DFT results

When the (010) IrIn surface [C2/m] (slab thickness = 8.9 Å) is calculated with r2SCAN+SOC (remark: doubtful: it includes the strain energy of another functional's geometry), the surface energy is 1.30 J/m².

When Rh substituting for Cu in CuCNS [P63mc] (25% Rh) is calculated with DFT-r2SCAN, the computed widest gap near the Fermi level is 0.722 eV and the computed gap between filled and empty levels is 0.000 eV. Measurements on undoped CuCNS (P63mc) find a band gap of 3.6 eV.

When the (10-10) surface of NiAuSn6 [R-3] (5.5 Å film) is calculated with TM, the work function is 4.25 eV.

When a neutral N vacancy (V_N) in K3CoN6O12 [Fm-3] (relative to the pure elements, supercell of 44 atoms) is calculated with r2SCAN+rVV10, the formation energy is 1.31 eV.

We ran DFT (LDA) on the (100) Au3Ag2In2 surface [C2/m] (slab thickness = 9.2 Å) and found that its work function is 4.70 eV.

When a 2D sheet of ordered In0.25Ga0.75Se [Cm] (1 monolayer) is calculated with SCAN+rVV10, the computed band gap is 2.09 eV.

When a neutral K vacancy (12-fold site) in K3Cu2F7 [I4/mmm] (24-atom cell) is calculated with DFT (LDA), the density of states within about 0.4 eV of the Fermi level is 0.313 states/eV per atom, the net spin moment of the cell is 0.002 μB and the largest spin moment on one atom is 0.000 μB.

When a Sn substitutional on Sb (Sn_Sb) in CoNi2Sb [P4/mmm] (x_Sn = 25%) is calculated with PBEsol+DMFT, the largest lasting moment of a d shell in the paramagnet is 0.397 μB and the largest instantaneous moment of a d shell is 1.442 μB.

We ran DFT-r2SCAN on a neutral Te vacancy (site 1 of 4) in Pb7Se3Te4 [P1] (42-atom cell, from the pure elements) and found that its formation energy is 2.34 eV.

When P substituting for Se in K2SnSeTe [P-1] (1 in 6) is calculated with DFT-PBEsol (remark: doubtful), the net spin moment of the cell is 0.288 μB and the largest spin moment on one atom is 0.022 μB.

We ran SevenNet-l3i5 (machine-learned potential) on a neutral O vacancy (next to 3 Al and 1 Cu) in CuInAl4O8 [F-43m] (28-atom cell, from the pure elements) and found that its formation energy is 5.15 eV.

We ran MS-B86bl on neutral interstitial Pd (Pd_i) in Y2PdAu3Ga4 [P-4m2] (relative to the pure elements, supercell of 30 atoms) (remark: doubtful: it includes the strain energy of another functional's geometry) and found that its formation energy is 0.69 eV.

We ran DFT-PBEsol on SrZrO3 [C2/c] and found that its formation energy is -3.27 eV per atom. In experiments on SrZrO3 (Pnma), the formation enthalpy is -1767.3 kJ/mol (298 K).

When a Cl substitutional on Te (Cl_Te) in ordered ZnSe0.75Te0.25 [Pmm2] (sublattice concentration 1/4) is calculated with HSE06+D3(BJ), the computed widest gap near the Fermi level is 1.974 eV and the computed gap between filled and empty levels is 0.000 eV.

We ran HSE12s on hexagonal PdTe and found that its density of states within about 0.4 eV of the Fermi level is 0.412 states/eV per atom.

We ran DFT-HSE06 on an Al substitutional on Co (Al_Co) (site 2 of 3) in Ti6MoCo5 [C2/m] (sublattice concentration 1/15) and found that its spin polarisation near the Fermi level is 52.91 % and its largest spin moment on one atom is 1.766 μB.

We ran HSE03 on the (100) ordered Ga0.4Al0.6P surface [C2] (slab thickness = 4.3 Å) and found that its computed band gap is 1.56 eV.

When La3Cu [P4/mmm] is calculated with DFT-r2SCAN, the formation energy is -0.04 eV per atom.

When Ag2Cu3 [R-3m] is calculated with DFT-r2SCAN, the volume is 14.0 Å³ per atom.

When PtNi6 [R-3m] is calculated with EAM (force field), the volume is 11.4 Å³ per atom.

We ran vdW-DF-C09 on a H substitutional on O (H_O) in lithium niobate-type MgTiO3 (sublattice concentration 1/24) (remark: doubtful: it includes the strain energy of another functional's geometry) and found that its substitution energy is 5.54 eV.

When the (100) NaBeP surface [P4/nmm] (slab thickness = 7.5 Å) is calculated with DFT-HSE06, the computed band gap is 1.84 eV.

When the (110) TaW surface [Fd-3m] (slab thickness = 6.8 Å) is calculated with DFT-r2SCAN, the mean distance to the nearest neighbour is 2.736 Å, the distance between the film's outermost nuclei is 4.609 Å and the shortest distance between two atoms is 2.703 Å.

We ran DFT-HSE06 on the (100) ordered Zr0.25Ti0.75N surface [I4/mmm] (slab thickness = 4.3 Å) and found that its work function is 2.12 eV.